Calculated properties

formula	symmetry	case	method	volume per atom [Å3/atom]	experimental value
GaBNAs	P-6m2	+0.5% biaxial strain in the (0001) plane	LDA	15.6	-
triclinic Ag2ScGaSSe3	P1	-	PBEsol	24.5	-
monoclinic Ba2SiTe4	P2_1/m	-	r²SCAN	38.3	-
rhombohedral Ca2Zn3SSe4	R3m	-	r²SCAN	26.3	-
cubic CsRbNaAlH6	F-43m	ε_biax = +1% in the (001) plane	LDA	14.0	-
rhombohedral indium gold antimonide (InAu2Sb)	R-3m	-	optB86b-vdW	22.9	-
cubic intermetallic LaYPtPd	F-43m	-	OFR2	22.3	-
trigonal tungsten molybdenum nitride (WMo3N4)	P-3m1	-	HSE06	9.8	-
rhombohedral intermetallic Ni3PtAu4	R-3m	-	r²SCAN	15.0	-
Zr6ScGa2N3	C2/m	-	BEEF-vdW	16.9	-
rhombohedral mercury copper sulfide (Hg2Cu3S5)	R3m	-	PET-OMat-S (machine-learned potential)	20.8	-
TiCu	Cmmm	-	optB88-vdW	14.2	TiCu (P4/mmm): volume = 14.08 Å³/atom (diffraction)
orthorhombic SiPb	Iba2	-	HSE06	26.9	-
cubic barium aluminum oxide (Ba3AlO)	Pm-3m	-	LDA	30.6	-
B2 RhIn	-	-	PBEsol	16.2	volume = 16.32 Å³/atom (diffraction)
Mg3Si2	P4/mbm	-	LDA	18.3	-
orthorhombic gold diantimonide (AuSb2)	Pnnm	-	HSE06	26.3	AuSb2 (Fm-3m): volume = 24.57 Å³/atom (diffraction)
orthorhombic magnesium cadmium telluride (MgCdTe2)	Pmc2_1	-	r²SCAN	34.5	-
Ba2IrCu	R3m	+0.75% biaxial strain in the (0001) plane	PBEsol	33.8	-
tetragonal intermetallic Mg3Sc4Cu	P4/mmm	-	PBEsol	21.2	-
Ba2SrSO6	Fm-3m	-	r²SCAN	13.7	-
tetragonal HfTiSi2O8	I-4m2	-	r²SCAN	10.3	-
orthorhombic RbH2SI	Pmma	-	r²SCAN	33.3	-
tetragonal intermetallic MgY2	P4/mmm	-	PBEsol	28.1	-
rhombohedral intermetallic LaCu2Ga	R-3m	-	PBEsol	18.9	-
GeSnO4	Cmmm	-	rigid-ion Morse (force field)	10.6	-
monoclinic intermetallic BaAu2Bi2	P2_1/m	-	HSE06	28.8	-
tetragonal intermetallic V2In	I4/mmm	ε_biax = -2% in the (001) plane	N12	15.4	-
cubic chromium palladium platinum nitride (Cr6PdPtN2)	Fm-3m	-	r²SCAN	11.0	-
SrZn2P2	P-3m1	-	LDA	19.3	-
LaInF6	Fm-3m	-	BEEF-vdW	22.2	-
VWP2	P-3m1	-	SOGGA	13.4	-